Simulation summary

| formula | symmetry | case | measured | method | remark | result |
|---|---|---|---|---|---|---|
| InAlS3 | R3c | Cd substituting for In, 1 in 6 | - | PBEsol | doubtful: it includes the strain energy of another functional's geometry | substitution energy E$_{sub}$ 1.27 eV |
| rhombohedral Sn$_3$SSe$_5$ | R3, No. 146 | 2D form, 1 monolayer | bulk Sn3SSe5 (alloy, P-3m1): optical gap = 1.41 eV (300 K, piezoreflectance) | HSE06@PBE | - | calculated min. direct gap 1.869 eV |
| rhombohedral InGaCuO$_4$ | R3m, No. 160 | - | - | HSE03 | - | net magnetization 0.14 μ_B/atom |
| 2H-TaS$_2$ | P6$_3$/mmc, No. 194 | 2D form, 1 monolayer | TaS2 (P63/mmc): work function = 5.6 eV | LDA | - | work function 6.17 eV |